Simulation summary

* In3B3Sb5As (space group P3m1): PET-OMAD-S (machine-learned potential) formation energy 0.29 eV/atom
* NiPt₂ (space group Fm-3m): DFT-LDA (remark: without LO-TO splitting) highest zone-center phonon 290 cm-1
* MgCdZn₂O₄ (space group P3m1): GGA-PBEsol lattice constant a 3.314 Å, lattice constant c 10.83 Å, density 5.341 g/cm³, mean distance to the nearest neighbour 1.991 Å, shortest distance from Mg to its first shell of neighbours 1.958 Å, longest distance from Mg to its first shell of neighbours 1.995 Å
* Zr₃Si₃N₈ (space group R3): GGA-PBEsol volume 11.7 Å³/atom
* hexagonal BaVS3 (space group P63/mmc): GGA-PBE magnetic moment 0.15 μB/atom
* Li₂NiW₂O₈ (space group P-1), (010)-plane biaxial strain: -1.5%, cell clamped out of plane: LDA+U largest spin moment on one atom 1.765 μB [experiment: Li2NiW2O8 (P-1): ordered moment = 1.8 μB (for Ni, at 1.5 K, by neutron diffraction, on a powder)]
* RbW2O6 (space group Fm-3m), +3% biaxial strain in the (001) plane, other dimensions held: SevenNet-l3i5 (machine-learned potential) energy relative to the unstrained cell 36.15 meV/atom, mean in-plane stress, positive in tension 12.80 GPa
* NbMo7N8 (space group P3m1): GGA-PBEsol density of states within about 0.4 eV of the Fermi level 0.442 states/eV per atom